NaPdF3 (Pnma) by HSE06 => theoretical band gap 3.85 eV
LiZr3In4 (P4/mmm) by PBEsol => G-modulus 48 GPa, Young modulus 120 GPa
MnP-type ZrTe (Pnma) by r²SCAN+rVV10 => volume 24.5 Å³/atom; vs expt.: volume 24.20 Å³/atom (293 K, diffraction)
Pb4Zr3TeO13 (R3m), (11-20) face by r²SCAN+rVV10 => surface formation energy 1.32 J m⁻²
Sc2GeTe4 (C2/m), temperature: 300, grain: 50 by r2SCAN => lattice thermal conductivity along [001] at room temperature obtained by solving the BTE with r2SCAN force constants 0.90 W/m·K, proportion of κ_lat remaining with grain-boundary scattering in 50 nm grains at room temperature (r²SCAN meta-GGA) 79 %
hexagonal Al4SiC4 by r²SCAN+rVV10 => a-axis lattice thermal conductivity at room temperature (r2SCAN, phonon BTE) 33.59 W/m·K, κph(300 K) parallel to b from the Peierls–Boltzmann equation at the r²SCAN level 33.59 W/m·K, lattice thermal conductivity along [001] at room temperature obtained by solving the BTE with r2SCAN force constants 20.79 W/m·K, MFP below which phonons contribute 50% of κ_lat at room temperature (r²SCAN, BTE) 48.7 nm, isotopically pure average lattice thermal conductivity at room temperature (r2SCAN, BTE) 29.57 W/m·K, four-phonon contribution to the total scattering rate of heat-carrying phonons at room temperature (BTE, r2SCAN) 3.0 %
C54 TiGe2 (Fddd) by r2SCAN => r2SCAN square-wire resistivity ρ (w = 8 nm, T = 300 K, any SOC correction included) 28.3 μΩ·cm, electron Drude lifetime τD at room temperature from r2SCAN, with spin–orbit correction if any 13.8 fs, r2SCAN Ziman electron-phonon resistivity at 77 K, SOC-corrected where applicable 1.75 μΩ·cm, r2SCAN plasma energy including any spin-orbit correction 5.02 eV, temperature coefficient of the phonon-limited resistivity at room temperature (r2SCAN, with any spin-orbit correction) 0.378 % per K, resistivity anisotropy ρ_max/ρ_min 1.20
Zn3MnS4 (I-42m), (001) face by r²SCAN+rVV10 => surface formation energy 0.89 J m⁻²
BeSe (P63/mmc) by r²SCAN+rVV10 => net magnetization 0.00 Bohr magnetons per atom
Y2AlTe (Cmcm) by r2SCAN => formation energy from the elements -1.06 eV per atom
naquite (iron monosilicide), (210) face, non-spin-polarized by PBEsol => surface formation energy 2.99 J m⁻²
CsHf2Te6 (Immm) by r²SCAN+rVV10 => G-modulus 21 GPa, Young modulus 53 GPa
YRhGa3Ge (I4mm) by r2SCAN => r2SCAN electron-phonon resistivity at room temperature in the lowest-resistivity direction, including any SOC correction 25.66 μΩ·cm
Tl2SnO3 (Pnma) by r2SCAN => G-modulus 24 GPa, Young modulus 61 GPa
1T-tantalum(IV) selenide by Meep, on r²SCAN+rVV10 => ER of the wire-grid polarizer (WGP) at 365 nm 9.9 dB, wire-grid transmission for the passed polarisation at 365 nm 77 %
MgIn8 (I4/mmm) by rev-vdW-DF2 => calculated density 6.69 g cm⁻³, formation energy with respect to competing phases 5 meV/atom, density of states at the Fermi level 0.39 per eV per atom
orpiment (As2S3) (P21/c) by r²SCAN+rVV10, averaged at 300 K, over all directions => average hole effective mass 1.15 m_e
Y2Rh3Sn5 (Cmc21) by r2SCAN => formation energy from the elements -0.76 eV per atom
Sc2NiIn8 (P4/mmm), (112) face, non-spin-polarized by r2SCAN => surface formation energy 0.74 J m⁻²
Pd3PtIn4 (Im-3m) by r2SCAN => G-modulus 32 GPa, Young modulus 90 GPa
AgCuMgSiTe4 (I-4) by AMSET without the carriers' screening of phonons (r²SCAN's bands fitted to HSE06's, with spin-orbit coupling) => ratio of POP to total scattering rate for holes in the pristine crystal at T = 600 K 94 %, best-to-worst-axis S²σ ratio at 600 K from AMSET, at the hole concentration that maximises the best-axis S²σ 1.1, maximum p-type power factor along the best axis at 600 K from AMSET 21.5 μW/(cm K²), σ (p = 10¹⁹ cm⁻³, 600 K, AMSET) 75 S/cm, AMSET-calculated mobility at 600 K for a hole concentration of 10¹⁹ cm⁻³ 47 cm2/V·s
Y2MgSi2 (P4/mbm) by r2SCAN => formation energy from the elements -0.79 eV per atom
MgVO3 (P-1) by r²SCAN+U, with HSE06's ε∞ => total (electronic + ionic) dielectric constant 16.7
α-SrSiO3 (C2/c) by r2SCAN => high-frequency relative permittivity 2.64, frequency of the lowest-lying optical mode 89 1/cm, highest optical phonon frequency for q → 0 including the nonanalytic term 1148 1/cm
VS3 (P21/m) by r²SCAN+rVV10 => calculated density 3.43 g cm⁻³, formation energy with respect to competing phases 23 meV/atom, atomisation energy per atom 4.33 eV per atom
As2Te2Se (R-3m) by rev-vdW-DF2 => volume 26.7 Å³/atom
zinc oxysulphate (P21/m), (101) face by r2SCAN => surface formation energy 0.52 J m⁻²
NiZnSb (F-43m) by r²SCAN, with independent particles => 248 nm k value of the film 2.52, film n at 248 nm 1.99
Rb2Sn3O7 (Pnma) by r2SCAN => volume 14.8 Å³/atom
Sr2Bi2O2Te3 (C2/m) by r2SCAN => formation energy from the elements -1.53 eV per atom
ordered Cu2Sn0.5Ge0.5 (Cmcm) by r2SCAN => net magnetization 0.00 Bohr magnetons per atom
Pd4Al (P213) by r²SCAN, from the Fermi surface => directionally averaged Drude plasma energy 3.50 eV